crystal  space group  system  theory  remark  result  lab value
BGaAlSb3  P3m1  (11-20) surface, 8.3 Å thick layer  DFT-PBEsol  -  surface energy γ 0.5 J/m²  -
ordered Na0.5Li0.5Ta0.5Nb0.5O3  R3  Pb_Li defect, 1 out of 4  DFT-PBE  doubtful  substitutional energy 3.3 eV  -
Ru  Fm-3m  (111) surface, 6.5 Å film  SevenNet-0 (machine-learned potential)  -  surface energy γ 2.6 J/m²  -
lonsdaleite (carbon)  P6_3/mmc  (10-11) surface, 8.7 Å thick hydrogen-passivated film  PET-MAD-S 1.6+D3(BJ) (machine-learned potential)  -  surface energy referenced to the bulk and molecular H2 -0.697 J/m²  -
α-MoO3  Pnma  sheet, 2 layers  vdW-DF-C09  -  cleaving energy 0.5 J/m²  -
ilmenite-type NaNbO3  R-3  (10-11) surface, 13.4 Å film  DFT-PBE  -  average nearest-neighbor distance 1.975 Å; slab thickness between the outermost nuclei 12.91 Å; min. internuclear distance 1.774 Å  -
MgNaAs  P4/nmm  (101) surface, 11.2 Å thick layer  LAK  doubtful: it includes the strain energy of another functional's geometry  surface energy γ 0.8 J/m²  -
zinc-blende gallium phosphide  F-43m  Ge_Ga defect, 1 out of 16  DFT-PBE  -  unit-cell parameter a 5.522 Å; mean dopant–neighbour distance over the 4 closest atoms 2.436 Å; change in average atomic volume 0.948 %  -
AlB2N3  I-4m2  (100) surface, 4.1 Å film  PW91  doubtful: it includes the strain energy of another functional's geometry  surface energy γ 2.4 J/m²  -
Nb2Te3S  -  sheet  DFT-r2SCAN  -  WF 5.3 eV  -
AgCa  Cmcm  -  DFT-PBE  -  unit-cell parameter a 4.117 Å; unit cell dimension b 11.36 Å; length of lattice vector c 4.687 Å  a = 4.052, b = 11.447, c = 4.644 Å (single crystal, single-crystal X-ray diffraction, on the paper's own axes)
AlB2-type hafnium diboride  -  neutral O_i defect, 24-atom supercell, B-rich conditions  SevenNet-l3i5 (machine-learned potential)  -  defect formation energy 0.9 eV  -
ordered FeGe0.5Si0.5  Pmn2_1  -  MACE-MPA-0 (machine-learned potential)  -  lowest zone-center optical phonon frequency (negative if imaginary) 122.2 1/cm  -
PtNiZn2  Pmmm  -  DFT-PBEsol  without LO-TO splitting  maximum zone-center phonon frequency (no LO-TO splitting) 234 1/cm  -
rock-salt titanium nitride  Fm-3m  (001) surface, 14.9 Å thick layer  DFT-PBEsol  -  electronic density of states near the Fermi level (within about 0.2 eV) 0.465 states/eV per atom  -
Ga3In3Se4Te2  Cm  2D form, 2-layer stack  HSE06@PBE  -  calculated lowest direct bandgap 1.735 eV  -